- ordered In0.5Ga0.25Al0.25P (No. 115): GGA-PBE ρ 3.980 g/cm3, average nearest-neighbour interatomic distance 2.445 Å, a 4.044 Å, c-axis lattice parameter 11.49 Å, average distance from the P site to its 4 nearest neighbors 2.482 Å
- Li2NbBiO6 (R3): LAK hole effective mass m_h* harmonically averaged over directions 2.013 m0
- Al9PtNi2 (No. 123): PET-OMat-S (machine-learned potential) elastic stiffness constant C44 21.75 GPa, isotropic Poisson ratio (VRH) 0.374, isotropic aggregate V_P 5.498 km s⁻¹, aggregate shear-wave velocity V_S 2.469 km s⁻¹, Debye temperature from elastic constants 341.2 K
- ordered Mg0.75Zn0.25O (No. 221): GGA-PBEsol calculated minimum direct band gap 3.356 eV
- VPtSi (No. 216): GGA-PBE net magnetization 0.33 μ_B/atom
- BiTeCl, 2D sheet: HSE E_vac − E_VBM 6.57 eV
- NaLiTaNbO6 (C2), +2% biaxial strain in the (100) plane: SevenNet-l3i5 (machine-learned potential) energy difference ΔE with respect to the unstrained lattice 4.427 meV atom⁻¹, average in-plane stress (tensile positive) 2.559 GPa
- CaInGe (P-62m), on the lattice of CaCdGe: r²SCAN (remark: doubtful) N(E) within ~0.2 eV of E_F 0.286 states/eV per atom
- HfSnS4 (No. 10): rVV10 min. optical phonon freq. at Γ (imag. as negative) 37.53 cm⁻¹
- Ti3InN4 (No. 221): MACE-MPA-0 (machine-learned potential) volume per atom 10.5 Å^3/atom
- ordered In0.5Al0.5N (No. 166): GGA-PBEsol (remark: without LO-TO splitting) highest Γ-point phonon frequency 607 cm⁻¹
- IrHf2NbO8 (No. 35): HSE06@PBE calculated band gap 2.24 eV
- wurtzite CdO, +2% biaxial strain in the (11-20) plane: r²SCAN volume per atom 16.7 Å^3/atom; vs experiment: unstrained CdO (Fm-3m): volume = 12.94 Å³/atom (diffraction)
- MoSSe (No. 156): PBE+D3(BJ) formation energy from the elements -0.84 eV/atom
- TiTaCN (No. 160): GGA-PBE N(E) within ~0.2 eV of E_F 0.330 states/eV per atom, mean Fermi velocity ⟨v_F⟩ 6.801 10⁵ m/s
- Li7Fe4VO12 (No. 5): PBE+U maximum local spin moment 4.250 μB
- In4Ga3BN8 (No. 6): GFN1-xTB (tight binding) min. optical phonon freq. at Γ (imag. as negative) -462.2 cm⁻¹
- WSe3 (P21/c): GGA-PBEsol ρ 6.108 g/cm3, average nearest-neighbour interatomic distance 2.347 Å, a 7.295 Å, unit cell dimension b 8.697 Å, c-axis lattice parameter 8.710 Å, β (conventional cell) 124.1 °
- ordered Hf0.5Ti0.5O2 (No. 7): GGA-PBEsol (remark: doubtful) hole effective mass m_h* harmonically averaged over directions 2.635 m0
- ordered Ta0.5Nb0.5Te4 (No. 89): PET-MAD-S 1.6 (machine-learned potential) min. optical phonon freq. at Γ (imag. as negative) 61.64 cm⁻¹
- HfSiN (No. 65): GGA-PBE formation energy from the elements -0.30 eV/atom
- LaLi2In (Fm-3m): GGA-PBEsol volume per atom 21.7 Å^3/atom
- Cs2KInI6 (No. 225), +2.4% biaxial strain in the (001) plane: GGA-PBEsol (remark: doubtful) hole effective mass m_h* harmonically averaged over directions 1.177 m0
- ordered SnS1.5Se0.5 (No. 156), +0.75% biaxial strain in the (0001) plane: HSE06@PBE calculated band gap 1.25 eV